compound, space group, method, remark, result, measured
triclinic Fe₂B₂O₅ (iron pyroborate), P1̄, r2SCAN0, -, μ_spin(Fe) 3.46 μ_B, -
CsCl-type cesium iodide, Pm3̄m, optB86b-vdW, -, longitudinal sound velocity 2.35 km/s; transverse sound velocity vt 1.38 km/s; Debye temperature TD 127 K, "longitudinal speed of sound = 2.212 km/s (CsCl structure, polycrystal, derived from elastic constants and density, VRH average), transverse speed of sound = 1.267 km/s (CsCl structure, polycrystal, derived from elastic constants and density, VRH average), Debye temperature = 126 K (CsCl structure, 298 K, from elastic constants, from room-temperature elastic constants)"
monoclinic Bi₃O₄Cl, C2/c, vdW-DF3-opt2, -, formation energy -1.39 eV per atom, -
Tl-2212 (Tl-2212), -, r²SCAN, -, lattice constant a 3.846 Å; unit-cell edge length c 29.985 Å, "a = 3.855 Å (Tl-2212, single crystal, self-flux grown, nominal oxygen content)"
Heusler Ni₂TiGa, Fm3̄m, r2SCAN+D3, -, μ_spin(Ni) 0.00 μ_B; μ_spin(Ti) 0.00 μ_B, -
FeSO4, Pnma, PBE+D3, D3 may have made this false, mean atomic volume 11.9 Å³/atom, "volume = 11.81 Å³/atom (293 K, diffraction)"
Sc2Al, P63/mmc, HSE, -, formation energy -0.38 eV per atom, -
B4 zinc oxide, -, r2SCAN+D4, -, longitudinal sound velocity 6.00 km/s; transverse sound velocity vt 2.67 km/s; Debye temperature TD 394 K, "longitudinal speed of sound = 6400 m/s (hexagonal, point group 6mm, single crystal, extensional mode), transverse speed of sound = 2.84 km/s (293 K), Debye temperature = 419 K (298 K, from elastic constants, sound velocities)"